Computed values

formula  space group  system  lab value  theory  remark  result
Ag2PdAl  #216  -  -  PET-MAD-S 1.6 (machine-learned potential)  -  formation energy per atom -0.25 eV per atom
TiCrN2  P4/mmm  -  -  DFT-PBEsol  -  a 2.941 Å; c lattice constant 4.133 Å; crystallographic density Dx 5.941 g/cc; average nearest-neighbor distance 2.066 Å
InGaAlAs3  #8  -  -  DFT (LDA)  -  formation energy per atom -0.34 eV per atom
Mn2CoNi  Pmmm  +2% biaxial strain in the (001) plane  -  DFT (r2SCAN)  -  electronic density of states near the Fermi level (within about 0.4 eV) 0.822 states/eV per atom; spin polarization near the Fermi level -45.76 %; highest spin magnetic moment among all atomic sites 3.355 μ_B
Co4Hf4Si7  I4/mmm  -2% biaxial strain in the (001) plane  -  DFT-PBE  -  (001) out-of-plane strain 1.062 %
InSbNi2O6  #146  -2% biaxial strain in the (0001) plane  -  MACE-MPA-0 (machine-learned potential)  -  atomic volume 11.2 A^3/atom
Mg2Zn5O7  #160  at 8 GPa  -  DFT (r2SCAN)  -  a 3.174 Å; c lattice constant 54.32 Å; crystallographic density Dx 5.126 g/cc; average nearest-neighbor distance 1.940 Å; distance from oxygen to the closest atom in its first coordination shell 1.930 Å; maximum first-shell bond length around oxygen 1.950 Å
GeHfSiO6  #1  -  -  DFT-PBEsol  -  atomic volume 15.9 A^3/atom
GeBiInTe4  I-4m2  -  -  DFT (LDA)  doubtful: it includes the strain energy of another functional's geometry  formation energy per atom -0.03 eV per atom
tetragonal calcium titanate  #140  -  a = 5.498, c = 7.783 Å (tetragonal, high-temperature phase, between 1498 and 1634 K); CaTiO3 (orthorhombic perovskite, Pnma): density 4.03 g/cm³  DFT (r2SCAN)  -  a 5.372 Å; c lattice constant 7.794 Å; crystallographic density Dx 4.014 g/cc; average nearest-neighbor distance 2.046 Å; distance from titanium to the closest atom in its first coordination shell 1.949 Å; maximum first-shell bond length around titanium 1.950 Å
NbZr2CN2  #156  -  -  DFT-PBE  -  electronic density of states near the Fermi level (within about 0.2 eV) 0.333 states/eV per atom; isotropically averaged Drude plasma energy 6.269 eV; ab-plane unscreened plasma frequency 6.397 eV; Drude plasma energy ħω_p along the c axis 6.003 eV; direction-averaged ρλ 9.738 10⁻¹⁶ Ω m²; product of resistivity and electron mean free path in the ab plane 9.201 10⁻¹⁶ Ω m²
SnWO5  #107  -  -  DFT-PBEsol  -  atomic volume 18.7 A^3/atom
Ga4P2SbAs  Cm  -2.4% biaxial strain in the (001) plane  -  PW91  doubtful: so small a gap may close between the k-points  calculated bandgap 0.08 eV
CdCuAl4O8  F-43m  -1% biaxial strain in the (001) plane  -  SevenNet-0 (machine-learned potential)  -  atomic volume 10.3 A^3/atom
Al2B3N5  Cm  -4.5% biaxial strain in the (001) plane  -  DFT-PBE  -  calculated bandgap 2.15 eV
Y3GaP4  #221  -  -  DFT-PBEsol  doubtful  electronic density of states near the Fermi level (within about 0.2 eV) 0.298 states/eV per atom
lanthanum ferrite  #167  spins ferromagnetic  LaFeO3 (Pnma): ordered moment 4.6 μB (for Fe)  MS2  -  electronic density of states near the Fermi level (within about 0.2 eV) 0.702 states/eV per atom; spin polarization near the Fermi level -100 %; highest spin magnetic moment among all atomic sites 0.871 μ_B
GaAl2AsSb2  #44  -  -  mBJ  -  reciprocal of the direction-averaged inverse hole effective mass 0.206 m₀
VCoSi  #216  +2% biaxial strain in the (001) plane  -  HSEsol  -  calculated minimum direct band gap 1.709 eV
InAlO3  #161  +1% biaxial strain in the (11-20) plane  -  DFT-PBEsol  -  reciprocal of the direction-averaged inverse hole effective mass 2.530 m₀; strain-induced change in total energy 1.824 meV atom⁻¹; avg. in-plane stress (+ = tension) 3.135 GPa
Ca2ScVO6  #87  -  -  hybrid DFT (HSE06)  -  calculated bandgap 2.92 eV
cubic boron arsenide  #216  -  volume 13.63 Å³/atom (diffraction)  DFT-PBEsol  -  atomic volume 13.7 A^3/atom
hexagonal close-packed iridium  -  -1.5% biaxial strain in the (11-20) plane  -  WC  doubtful  average vF 5.182 10⁵ m/s
Cu2InGaS4  #82  -1% biaxial strain in the (001) plane  -  DFT-PBE  -  (001) out-of-plane strain 1.201 %